DFT results

[TM] BaPtGa(100) surface (space group P4/nmm), film thickness 11.6 Å (remark: doubtful: it includes the strain energy of another functional's geometry): surface energy = 0.8 J/m2
[optPBE-vdW] CeN (space group Fm-3m): volume = 16 Å³/atom; vs experiment: volume = 15.73 Å³/atom (diffraction)
[HSE06] Ti5CN4 (space group I4/mmm), neutral N vacancy defect (site 2 of 2), 50-site supercell: density of states within about 0.4 eV of the Fermi level = 0.309 states/eV per atom
[r2SCAN] Cs2GeI4(100) surface (space group I4/mmm), film thickness 8.7 Å: ionization energy = 4.9 eV